We ran HSE06 hybrid DFT on PtSi2 (Cmce) and found that its volume per atom is 15.3 A^3/atom.

We ran MACE-MPA-0 (machine-learned potential) on CuPt2Mo4Nb (P-4m2, tetragonal) and found that its volume per atom is 15.7 A^3/atom.

When Al4N3As (Pmm2) is calculated with PBEsol+D3(BJ), the volume per atom is 12.3 A^3/atom.

When Cs2Sb2OTe3 (P1, triclinic) is calculated with MS0, the volume per atom is 41.4 A^3/atom.

We ran r2SCAN meta-GGA on GaZn2LiS4 (I-42m, tetragonal) and found that its volume per atom is 19.7 A^3/atom.

We ran r2SCAN meta-GGA on GeSn3O8 (Pmmm) and found that its volume per atom is 11.4 A^3/atom.

When InCd2NaSe2S2 (Fmm2, orthorhombic) is calculated with r2SCAN meta-GGA, the volume per atom is 27.7 A^3/atom.

We ran r2SCAN meta-GGA on NaLiAu2F8 (C2/m) (+2.4% biaxial strain in the (001) plane) and found that its volume per atom is 14.5 A^3/atom.

When Rb2Ca2SbBi (P4mm, tetragonal) is calculated with r²SCAN+D4, the volume per atom is 41.6 A^3/atom.

When PbSbO2I (P2_1/m, monoclinic) is calculated with r²SCAN+rVV10, the volume per atom is 23.9 A^3/atom.

When GaN (gallium nitride) (R3m, rhombohedral) (biaxially strained by +1.6% in the (0001) plane) is calculated with DFT (PBEsol), the volume per atom is 11.7 A^3/atom. Measurements on unstrained GaN (P63mc) find a volume of 11.52 Å³/atom (diffraction).

When Bi2LaLi3 (P-3m1, trigonal) is calculated with DFT (PBEsol), the volume per atom is 23.7 A^3/atom. Measurements on it find a volume of 24.06 Å³/atom (200 K, diffraction).

We ran PET-MAD-S 1.6+D3(BJ) (machine-learned potential) on hydrogen bromide phase III and found that its volume per atom is 22.4 A^3/atom. Experiment gives it a volume of 23.36 Å³/atom (diffraction).

We ran HSE03 on PdAg5 (R32, rhombohedral) and found that its volume per atom is 17.2 A^3/atom.

We ran DFT (PBEsol) on MnTa3 (P4/mmm, tetragonal) and found that its volume per atom is 15.8 A^3/atom.

We ran DFT (PBEsol) on Cu2CdPbSe2Te2 (Fmm2) (at 2 GPa) and found that its volume per atom is 26.5 A^3/atom.

When Mn2N (dimanganese nitride) (P6_3/mmc, hexagonal) (biaxially strained by +3.6% in the (0001) plane) is calculated with r2SCAN meta-GGA, the volume per atom is 9.0 A^3/atom.

When InAl4As2P3 (R3m) is calculated with MACE-MPA-0 (machine-learned potential), the volume per atom is 22.8 A^3/atom.

We ran SevenNet-l3i5 (machine-learned potential) on CuRhTe4 (P2/m, monoclinic) (uniaxially strained by +0.8% along [100]) and found that its volume per atom is 25.3 A^3/atom.

When NiPdAg3 (P2/m, monoclinic) is calculated with HSE12 (remark: doubtful), the volume per atom is 16.1 A^3/atom.

We ran revTPSS on PdSb2 (palladium diantimonide) (Pnnm, orthorhombic) and found that its volume per atom is 23.3 A^3/atom. As measured, PdSb2 (Pa-3) has a volume of 22.45 Å³/atom (diffraction).

When SnGe3C2 (P3m1, trigonal) (biaxially strained by +1.6% in the (0001) plane) is calculated with HSE06 hybrid DFT, the volume per atom is 17.3 A^3/atom.

We ran rev-vdW-DF2 on GaInNAs (Pmn21) and found that its volume per atom is 19.5 A^3/atom.

When AgPt2V (P4/mmm, tetragonal) is calculated with PET-OMat-S (machine-learned potential), the volume per atom is 15.4 A^3/atom.